Compound & Space group & Case & Functional & Remark & Result & experiment \\
\hline
MoAgCl6 & R-3 & +1% uniaxial strain along [1-100] & r2SCAN & - & unit cell dimension c 17.10 angstrom; ρ_calc 3.617 g/cm3; mean nearest-neighbour (NN) spacing 2.384 angstrom; d_min(Cl–first shell) 2.338 angstrom; maximum first-shell Cl–neighbour separation r_max 2.346 angstrom; average Poisson strain -0.279 % & - \\
tetragonal Ag5Cu3 & I4mm, tetragonal & under uniaxial strain of -1% in the [100] direction & r2SCAN & - & unit cell dimension c 15.33 angstrom; ρ_calc 10.03 g/cm3; mean nearest-neighbour (NN) spacing 2.662 angstrom; d_min(Ag–first shell) 2.600 angstrom; maximum first-shell Ag–neighbour separation r_max 2.939 angstrom; average Poisson strain 0.412 % & - \\
hexagonal Ag3Sn & P63/mmc, hexagonal & biaxially strained by -0.8% in the (10-10) plane & r2SCAN & - & unit cell dimension c 4.746 angstrom; ρ_calc 9.784 g/cm3; mean nearest-neighbour (NN) spacing 2.933 angstrom; d_min(Sn–first shell) 2.965 angstrom; maximum first-shell Sn–neighbour separation r_max 3.037 angstrom; strain perpendicular to the (10-10) plane 1.055 % & unstrained Ag3Sn (Pmmn): density 9.83 g/cm³ (aged filings) \\
tetragonal Ni12AlP3 & P4/mmm, tetragonal & biaxially strained by +1.6% in the (100) plane & r2SCAN & - & unit cell dimension c 14.11 angstrom; ρ_calc 8.059 g/cm3; mean nearest-neighbour (NN) spacing 2.408 angstrom; d_min(Ni–first shell) 2.344 angstrom; maximum first-shell Ni–neighbour separation r_max 2.573 angstrom; strain perpendicular to the (100) plane -1.766 % & - \\
rhombohedral GaS & R-3m, rhombohedral & biaxially strained by +1% in the (10-10) plane & HSE06+D3 & - & unit cell dimension c 23.95 angstrom; ρ_calc 3.775 g/cm3; mean nearest-neighbour (NN) spacing 2.326 angstrom; d_min(Ga–first shell) 2.326 angstrom; maximum first-shell Ga–neighbour separation r_max 2.452 angstrom; strain perpendicular to the (10-10) plane -0.590 % & unstrained GaS (3-layer polytype, R-3m): a = 3.605, c = 23.45 Å (powder X-ray diffraction); unstrained GaS (hexagonal (lamellar), P63/mmc): density 3.86 g/cm³ \\
rhombohedral CsCuF6 & R-3, rhombohedral & - & HSE06 & - & unit cell dimension c 7.970 angstrom; ρ_calc 3.595 g/cm3; mean nearest-neighbour (NN) spacing 1.932 angstrom & - \\
tetragonal Li2CdSiS4 & I-42m, tetragonal & - & PBEsol & doubtful & unit cell dimension c 10.93 angstrom & - \\
N & P63/mmc & -2% biaxial strain in the (0001) plane & HSE06+D3 & doubtful: two programs disagree under rev-vdW-DF2 & unit cell dimension c 7.508 angstrom & unstrained N2 (hexagonal, P63/mmc): a = 4.03, c = 6.59 Å (39 K) \\